[DFT-r2SCAN] TiIn in Pnma: volume = 19.2 Å^3/atom
[HSE12s] ThSiSe in No. 139: volume = 23.4 Å^3/atom
[r2SCAN-L] MoP2 in No. 36, uniaxial strain ε = -1.5% along [100]: volume = 14.8 Å^3/atom
[PET-OMAD-S (machine-learned potential)] TiNbGe in No. 59: volume = 16.5 Å^3/atom
[DFT-r2SCAN] MnPd7 in No. 225 (remark: not the ground state): volume = 14.9 Å^3/atom
[PET-OMat-S (machine-learned potential)] CoGe2 in No. 64, -0.75% biaxial strain parallel to (001): volume = 14.5 Å^3/atom
[DFT (LDA)] CuAsSe in No. 62: volume = 20.9 Å^3/atom; vs measured: CuAsSe (Pbcn): volume 21.29 Å³/atom (diffraction)
[DFT-HSE06] Hg2SnGeP4 in No. 82: volume = 23.8 Å^3/atom